{"formula": "1T-NiTe₂", "sg": "P3̄m1, trigonal", "case": "(101̄0)-oriented surface, 13.3 Å thick", "xc": "DFT-PBEsol", "WF [eV]": 4.75, "expt.": "NiTe2 (P-3m1): work function 4.5 eV (single crystal, (0001) face, 300 K, low-energy cutoff in two-photon photoemission)"}
{"formula": "Ga2AlAs3", "sg": "Imm2", "case": "(010) surface, 18.1 Å film", "xc": "DFT-PBE", "E_vac − E_CBM [eV]": 4.19}
{"formula": "InAl2N3", "sg": "P3m1", "case": "neutral N vacancy (site 3 of 6), 36-atom cell, from the pure elements", "xc": "PET-OMat-S (machine-learned potential)", "ΔE_f [eV]": 0.20}
{"formula": "Al₂Co", "sg": "P3̄m1, trigonal", "case": "(112̄0)-oriented surface, 6.9 Å thick", "xc": "DFT-PBEsol", "WF [eV]": 4.17}
{"formula": "In₂CS", "sg": "P3m1, trigonal", "case": "Ti_In (4-fold site), +1% biaxial strain in the (0001) plane (indexed on the ordered cell), 1 in 18", "xc": "WC", "highest spin magnetic moment among all atomic sites [μB]": 0.727}
{"formula": "In₃ScTe₄", "sg": "I4̄2m, tetragonal", "case": "(100)-oriented surface, 4.1 Å thick", "xc": "DFT (LDA)", "calculated min. direct gap [eV]": 0.963}
{"formula": "FeCoNi", "sg": "Imm2", "case": "(010) surface, 5.3 Å film", "xc": "DFT-PBE", "density of states N(E) averaged over approximately E_F ± 0.2 eV [states/eV per atom]": 1.248, "DOS spin polarization near E_F [%]": -71.30, "highest spin magnetic moment among all atomic sites [μB]": 2.860}
{"formula": "ordered Cs₄.₅K₁.₅InAs₃", "sg": "Pm, monoclinic", "xc": "r2SCAN+D3(BJ)-ATM", "remark": "doubtful", "hole effective mass m_h* harmonically averaged over directions [m_e]": 1.773}
{"formula": "Hf₆O", "sg": "P3̄1c, trigonal", "case": "C_O, 25% C doping", "xc": "DFT-r2SCAN", "unit cell dimension a [Å]": 5.559, "cell length c [Å]": 10.24, "⟨d⟩ from the doped site to its 6 NNs [Å]": 2.263, "volumetric strain based on volume per atom [%]": 0.818}
{"formula": "CrGeTe₂", "sg": "Pnnm, orthorhombic", "xc": "PET-OMat-S (machine-learned potential)", "shear modulus (VRH average) [GPa]": 19.90, "E_VRH [GPa]": 52.30, "isotropic Poisson ratio (VRH)": 0.314, "speed of sound (longitudinal, polycrystalline) [km s⁻¹]": 3.469, "aggregate shear-wave velocity V_S [km s⁻¹]": 1.807, "θ_D^el [K]": 203.5}
{"formula": "BiSbSe3", "sg": "R3m", "case": "sheet, 2 layers", "xc": "DFT-HSE06", "remark": "doubtful", "E_vac − E_CBM [eV]": 4.97}
{"formula": "Pd", "sg": "Fm-3m", "xc": "WC", "remark": "doubtful", "density of states N(E) averaged over approximately E_F ± 0.4 eV [states/eV per atom]": 1.663}
{"formula": "Rb2SnF6", "sg": "P-3m1", "case": "(11-20) surface, 9.3 Å film", "xc": "RPBE", "ionization potential [eV]": 8.01}
{"formula": "CoRh", "sg": "R3̄m, rhombohedral", "xc": "DFT-PBE", "unit cell dimension a [Å]": 2.643, "cell length c [Å]": 12.73}
{"formula": "TiPtSi", "sg": "Pnma", "xc": "r2SCAN+rVV10", "calculated energy gap between occupied and unoccupied states [eV]": 0.000}
{"formula": "SnEuN₂", "sg": "P3m1, trigonal", "xc": "PET-OMat-S (machine-learned potential)", "compression modulus [GPa]": 83}
{"formula": "α-ScHO₂", "xc": "DFT-PBE", "unit cell dimension a [Å]": 10.37, "length of lattice vector b [Å]": 3.239, "cell length c [Å]": 4.816, "ρ_calc [g/cm3]": 3.200, "average nearest-neighbor distance ⟨d_NN⟩ [Å]": 1.461, "minimum interatomic distance [Å]": 0.998, "expt.": "ScHO2 (orthorhombic, Cmcm): density 3020 kg/m³, or 3.02 g/cm³"}
{"formula": "PdNiPt₄Si₃", "sg": "Pm, monoclinic", "xc": "DFT-r2SCAN", "remark": "doubtful: it includes the strain energy of another functional's geometry", "formation energy from the elements [eV per atom]": -0.64}
{"formula": "Y3Ru", "sg": "Pnma", "case": "(100) surface, 3.6 Å film", "xc": "CHGNet 0.3.0 (machine-learned potential)", "surface energy γ [J m-2]": 1.03}
{"formula": "Hf3ZrO8", "sg": "P-4m2", "case": "neutral Zr interstitial, 48-atom cell", "xc": "DFT-HSE06", "calculated maximum bandgap in the neighbourhood of the Fermi energy [eV]": 3.171, "calculated energy gap between occupied and unoccupied states [eV]": 1.493}
{"formula": "Cd₃Se₂Te", "sg": "P6₃mc, hexagonal", "case": "(101̄0)-oriented surface, 7.6 Å thick", "xc": "DFT-r2SCAN", "ionization potential [eV]": 5.58}
{"formula": "β-Co", "case": "(111)-oriented surface, 4.0 Å thick", "xc": "DFT-PBEsol", "WF [eV]": 5.16, "expt.": "Co (fcc, Fm-3m): work function 5 eV"}
{"formula": "t-NbLaO₄", "case": "(001)-oriented surface, 14.7 Å thick", "xc": "DFT (LDA)", "ionization potential [eV]": 7.23}
{"formula": "C15 Bi₂K", "case": "neutral V_Bi, supercell of 24 atoms", "xc": "DFT-r2SCAN", "remark": "doubtful: the k-mesh, or the interpolation on it, may be too coarse", "density of states N(E) averaged over approximately E_F ± 0.4 eV [states/eV per atom]": 0.270}
{"formula": "hexagonal close-packed Pb", "case": "(101̄0)-oriented surface, 14.9 Å thick", "xc": "DFT-PBEsol", "average nearest-neighbor distance ⟨d_NN⟩ [Å]": 3.343, "slab thickness d between the centres of the outermost atoms [Å]": 12.40, "minimum interatomic distance [Å]": 3.270}
{"formula": "Sc₇LuTe", "sg": "P6̄, hexagonal", "xc": "DFT-r2SCAN", "calculated bandgap energy [eV]": 0.00}
{"formula": "InAl₅Sb₆", "sg": "P31m, trigonal", "xc": "DFT (LDA)", "V/N [Å3/atom]": 29.5}
{"formula": "ordered Cd₀.₅Hg₀.₅Se₀.₅Te₀.₅", "sg": "R3m, rhombohedral", "case": "(112̄0)-oriented surface, 4.5 Å thick", "xc": "DFT-PBEsol", "surface energy γ [J m-2]": 0.18}
{"formula": "vacancy-ordered double perovskite SnRb₂Cl₆", "sg": "Fm3̄m, cubic", "xc": "DFT-PBEsol", "static relative permittivity": 7.7}
{"formula": "SrCl₂", "sg": "Pnnm, orthorhombic", "case": "(100)-oriented surface, 9.9 Å thick", "xc": "DFT-PBEsol", "surface energy γ [J m-2]": 0.26}
{"formula": "BiRuO3", "sg": "R3c", "xc": "MACE-MPA-0 (machine-learned potential)", "V/N [Å3/atom]": 12.8}
{"formula": "B1 CdO", "case": "(110)-oriented surface, 10.0 Å thick", "xc": "DFT-PBEsol", "WF [eV]": 5.01}